When TaMoCo6 (P-6m2) is calculated with LAK (remark: doubtful: it includes the strain energy of another functional's geometry), the ΔEf is 0.32 eV atom⁻¹.
We ran PBEsol on Zn2La3YO8 (Amm2) (remark: doubtful) and found that its mh* (harmonic average over directions) is 0.676 m_0.
In experiments on InN (P63mc), the volume is 15.39 Å³/atom (diffraction). When wurtzite indium mononitride is calculated with HSE06, the atomic volume is 15.4 A^3/atom.
We ran HSE06 on Nb3VSi2Sn2 (P-6m2) (remark: doubtful) and found that its N(E) within ~0.4 eV of EF is 0.282 states/eV per atom.
We ran r²SCAN on Fe5Al3 (Cmmm) (uniaxial strain ∥ [001]: +0.75%) (remark: doubtful: it relaxed to a cell whose proportions differ from the given one's by over 8%) and found that its atomic volume is 12.6 A^3/atom.
We ran rSCAN on MgHgTe2 (Pmn21) (+1.5% uniaxial strain along [010], other dimensions held) and found that its mh* (harmonic average over directions) is 0.449 m_0, its strain energy is 1.385 meV atom⁻¹ and its uniaxial stress σ (positive in tension) is 0.862 GPa.
We ran PET-OMAD-S (machine-learned potential) on CuBiO2 (P21/m) (ε_biax = -0.75% in the (001) plane) and found that its strain energy is 0.516 meV atom⁻¹ and its mean in-plane normal stress in the tension-positive convention is -0.662 GPa.
When TiMoPt4Ag2 (P-4m2) is calculated with OFR2 (remark: doubtful: it includes the strain energy of another functional's geometry), the ΔEf is -0.15 eV atom⁻¹.
When RhGa2 (Fm-3m) is calculated with PET-OMat-S (machine-learned potential), the VRH shear modulus G is 11.46 GPa, the VRH Young's modulus is 33.20 GPa, the c11 is 120.4 GPa, the c12 is 101.6 GPa, the c44 is 13.10 GPa and the νH is 0.449.
We ran SevenNet-0 (machine-learned potential) on Pd5Ni4 (Immm) and found that its wavenumber of the lowest-lying optical phonon at the Brillouin zone centre (negative if imaginary) is 39.50 cm⁻¹.
Experimentally, ZnSnAs2 (I-42d) has a volume of 25.04 Å³/atom (diffraction). We ran r²SCAN on chalcopyrite zinc tin diarsenide (I-42d) and found that its atomic volume is 25.3 A^3/atom.
We ran PET-OMat-S (machine-learned potential) on Au2CuGe4 (R-3m) and found that its compression modulus is 89 GPa.
When C4N5Te3 (P-1) (external pressure of 4.5 GPa) is calculated with rVV10, the lattice parameter a is 3.984 Å, the cell parameter along the b axis is 8.979 Å, the unit-cell parameter c is 9.977 Å, the crystallographic density Dx is 4.860 g/cm^3, the average nearest-neighbor distance is 1.555 Å and the ⟨d⟩ from the Te site to its 2 NNs is 2.061 Å.
When unstrained Mn2Ga5 (P4/mbm) is measured, a = 8.859, c = 2.709 Å (293 K, diffraction). When Mn2Ga5 (P4/mbm) (+2.4% biaxial strain in the (110) plane) is calculated with PBEsol, the lattice parameter a is 8.706 Å, the unit-cell parameter c is 2.712 Å, the crystallographic density Dx is 7.413 g/cm^3, the average nearest-neighbor distance is 2.599 Å, the shortest Ga nearest-neighbour distance is 2.553 Å and the maximum first-shell bond length around gallium is 2.878 Å.
We ran PBEsol on Cd2ZnSe3 (P3m1) and found that its VRH shear modulus G is 18.03 GPa, its VRH Young's modulus is 48.77 GPa, its c11 is 81.67 GPa, its c12 is 40.99 GPa and its c13 is 38.61 GPa.
We ran EAM (force field) on Ti3Co4 (I4/mmm) and found that its atomic volume is 13.7 A^3/atom.
When LuIn2BiTe4 (P2/m) is calculated with N12, the VRH shear modulus G is 17.24 GPa, the VRH Young's modulus is 43.62 GPa, the νH is 0.265, the polycrystalline longitudinal sound velocity is 2.760 km s⁻¹, the transverse sound velocity vt of the polycrystalline aggregate is 1.561 km s⁻¹ and the θD from elastic constants is 161.2 K.
We ran TASK on C14H14N4O6 (P-1) and found that its calculated electronic band gap is 2.45 eV.
When Pt3AgIn2 (P4/mmm) is calculated with mBEEF, the atomic volume is 16.7 A^3/atom.
When BaPb2Ta2O8 (R3m) is calculated with LDA, the atomic volume is 15.9 A^3/atom.
Measurements on Sr2IrO4 (I41/acd) find a saturation moment per atom of 0.02 μB (weak ferromagnetic moment from spin canting, approximate). When Sr2IrO4 (I4/mmm) is calculated with HSE06, the net spin moment is 0.14 μ_B/atom.
We ran PBEsol on Zn3InFeO6 (R3m) and found that its lattice parameter a is 3.264 Å, its unit-cell parameter c is 41.17 Å, its crystallographic density Dx is 6.068 g/cm^3 and its average nearest-neighbor distance is 1.959 Å.
When Ca2Ge4Se3S3 (P2/m) is calculated with PBEsol, the mh* (harmonic average over directions) is 0.207 m_0, the VRH shear modulus G is 42.32 GPa, the VRH Young's modulus is 104.0 GPa, the νH is 0.229 and the polycrystalline longitudinal sound velocity is 5.189 km s⁻¹.
When AgPbOBr (P4/nmm) (external pressure of 1 GPa) is calculated with r²SCAN+rVV10, the atomic volume is 25.2 A^3/atom.